Task: estimate the PET-MAD-S 1.6 (machine-learned potential) result for K2TlInSb2 in Cm.
Answer: frequency of the lowest Γ-point optical mode (negative values denote imaginary frequencies) 50.63 cm^-1

Task: estimate the r2SCAN result for Sr2UMgO6 in Fm-3m.
Answer: frequency of the lowest Γ-point optical mode (negative values denote imaginary frequencies) -170.1 cm^-1

Q: What does r2SCAN+D3(BJ) give for C10H18Br2N4S2Sn in P-1 (at 1 GPa)?
A: The frequency of the lowest Γ-point optical mode (negative values denote imaginary frequencies) is 43.72 cm^-1.

Q: What does PBEsol give for In2Al3PAs4 in Imm2 (+3% biaxial strain in the (001) plane, other dimensions held)?
A: The frequency of the lowest Γ-point optical mode (negative values denote imaginary frequencies) is 50.67 cm^-1.

Q: What does HSE06 give for LaPt3Ge in P4mm?
A: The frequency of the lowest Γ-point optical mode (negative values denote imaginary frequencies) is 60.10 cm^-1.

Task: estimate the PET-OMat-S (machine-learned potential) result for TaNbCr2Mo2 in Imm2.
Answer: frequency of the lowest Γ-point optical mode (negative values denote imaginary frequencies) 117.1 cm^-1

Task: estimate the r2SCAN result for CoPtNi2Ag4 in I4mm.
Answer: frequency of the lowest Γ-point optical mode (negative values denote imaginary frequencies) 75.12 cm^-1

Q: What does PET-OMat-S (machine-learned potential) give for RhPt5Cu4 in P4/mmm?
A: The frequency of the lowest Γ-point optical mode (negative values denote imaginary frequencies) is 37.64 cm^-1.

Task: estimate the PBEsol result for ordered In0.8Ga0.2P in I-4.
Answer: frequency of the lowest Γ-point optical mode (negative values denote imaginary frequencies) 76.02 cm^-1

Q: What does EAM (force field) give for CoPt7 in I4/mmm?
A: The frequency of the lowest Γ-point optical mode (negative values denote imaginary frequencies) is 76.53 cm^-1.

Q: What does PBEsol give for Zn2SiO4 in I-42d?
A: The frequency of the lowest Γ-point optical mode (negative values denote imaginary frequencies) is 101.9 cm^-1, the orientationally averaged electronic relative permittivity εr,∞ is 3.471, the zero-frequency electronic refractive index (directional average) is 1.863 and the Δn (ne − no) is -0.023.
When Zn2SiO4 (rhombohedral, R-3) is measured, the size of the birefringence is 0.02. When Zn2SiO4 (willemite) is measured, the refractive index is 1.691 (natural mineral).

Q: What does MACE-MPA-0 (machine-learned potential) give for Fe5PdNi6 in Cmmm?
A: The frequency of the lowest Γ-point optical mode (negative values denote imaginary frequencies) is 127.8 cm^-1.

Q: What does PBEsol give for HfCuGa2 in Cmcm?
A: The frequency of the lowest Γ-point optical mode (negative values denote imaginary frequencies) is 83.20 cm^-1.

Task: estimate the SevenNet-0 (machine-learned potential) result for Co3PdNi4 in C2/m.
Answer: frequency of the lowest Γ-point optical mode (negative values denote imaginary frequencies) 107.0 cm^-1

Q: What does PET-OMat-S (machine-learned potential) give for Zr3Ti3Sn2Si in P-62m?
A: The frequency of the lowest Γ-point optical mode (negative values denote imaginary frequencies) is 110.5 cm^-1.

Q: What does MACE-MPA-0 (machine-learned potential) give for Mg2TaN3 in C2/c?
A: The frequency of the lowest Γ-point optical mode (negative values denote imaginary frequencies) is 86.18 cm^-1.

Q: What does MEAM (force field) give for MnFe4 in C2/m?
A: The frequency of the lowest Γ-point optical mode (negative values denote imaginary frequencies) is 122.8 cm^-1.

Q: What does SevenNet-l3i5 (machine-learned potential) give for Pb3F4Br2 in P-3m1?
A: The frequency of the lowest Γ-point optical mode (negative values denote imaginary frequencies) is 23.70 cm^-1.

Q: What does PET-OMAD-S (machine-learned potential) give for ordered C3Ge1.5Si2.5 in R3m?
A: The frequency of the lowest Γ-point optical mode (negative values denote imaginary frequencies) is -50.84 cm^-1.

Task: estimate the PET-OMat-S (machine-learned potential) result for ScRuSn5 in P4/mmm.
Answer: frequency of the lowest Γ-point optical mode (negative values denote imaginary frequencies) -40.14 cm^-1

Q: What does PBEsol give for MgSiO3 in Pbca (+4.5% shear strain between [010] and [001])?
A: The frequency of the lowest Γ-point optical mode (negative values denote imaginary frequencies) is 79.19 cm^-1, the orientationally averaged electronic relative permittivity εr,∞ is 2.923 and the zero-frequency electronic refractive index (directional average) is 1.710.
Experimentally, unstrained MgSiO3 (Pbca) has an electronic permittivity of 2.66 (along c, 60 K, polarised infrared reflectance). Experimentally, unstrained MgSiO3 (enstatite, Pbca) has a refractive index of 1.659 (at 589 nm, mean index).

Q: What does SevenNet-l3i5+D3(BJ) (machine-learned potential) give for Y2ScTiO6 in R-3?
A: The frequency of the lowest Γ-point optical mode (negative values denote imaginary frequencies) is 93.84 cm^-1.

Task: estimate the PBEsol result for Hf2MnFeIr2Al2 in P-4m2.
Answer: frequency of the lowest Γ-point optical mode (negative values denote imaginary frequencies) 102.7 cm^-1

Task: estimate the HSEsol result for HfTi2Zn3 in P4/mmm.
Answer: frequency of the lowest Γ-point optical mode (negative values denote imaginary frequencies) 103.0 cm^-1

Q: What does SevenNet-0+D3(BJ) (machine-learned potential) give for Sr3TaN3 in Cmcm?
A: The frequency of the lowest Γ-point optical mode (negative values denote imaginary frequencies) is 24.89 cm^-1.

Q: What does PET-OMat-S (machine-learned potential) give for Sc4Pt2PdNi in R-3m?
A: The frequency of the lowest Γ-point optical mode (negative values denote imaginary frequencies) is 41.04 cm^-1.

Q: What does PBEsol give for hcp elemental magnesium in P6_3/mmc (+3% biaxial strain in the (0001) plane) (remark: doubtful: the k-mesh, or the interpolation on it, may be too coarse)?
A: The frequency of the lowest Γ-point optical mode (negative values denote imaginary frequencies) is 130.2 cm^-1.

Q: What does MACE-MPA-0 (machine-learned potential) give for CsBe4Sb3 in P4/mmm?
A: The frequency of the lowest Γ-point optical mode (negative values denote imaginary frequencies) is -68.40 cm^-1.

Q: What does MACE-MPA-0 (machine-learned potential) give for Sc2Zn5Ga in Amm2?
A: The frequency of the lowest Γ-point optical mode (negative values denote imaginary frequencies) is 57.75 cm^-1.

Q: What does PET-MAD-S 1.6 (machine-learned potential) give for WMo4Al3 in I4/mcm?
A: The frequency of the lowest Γ-point optical mode (negative values denote imaginary frequencies) is 87.37 cm^-1.

Task: estimate the PBEsol result for MgCu2SiS2Se2 in C2.
Answer: frequency of the lowest Γ-point optical mode (negative values denote imaginary frequencies) 64.02 cm^-1

Task: estimate the PET-OMAD-S (machine-learned potential) result for CsKInBi in R3m.
Answer: frequency of the lowest Γ-point optical mode (negative values denote imaginary frequencies) 47.96 cm^-1